{"formula": "C6H7NO3", "sg": "P21/m", "case": "at 6 GPa", "xc": "r2SCAN+rVV10", "volume [Å³/atom]": 7.3, "measured": "C6H7NO3 (P21/m) at ambient pressure: volume 9.54 Å³/atom (200 K, diffraction)"}
{"formula": "IrCu5", "sg": "R32", "case": "-0.75% biaxial strain in the (10-10) plane", "xc": "DFT-r2SCAN", "density of states within about 0.2 eV of the Fermi level [states/eV per atom]": 0.435, "energy relative to the unstrained cell [meV/atom]": 1.113, "mean in-plane stress, positive in tension [GPa]": -1.960}
{"formula": "AlNi₅", "sg": "Pmmn, no. 59", "xc": "DFT-PBEsol", "remark": "without LO-TO splitting", "top optical phonon [cm-1]": 351}
{"formula": "Co₄V₃Si", "sg": "Pmmm, no. 47", "xc": "MACE-MPA-0 (machine-learned potential)", "remark": "doubtful: it relaxed to a cell whose proportions differ from the given one's by over 8%; without LO-TO splitting", "top optical phonon [cm-1]": 405}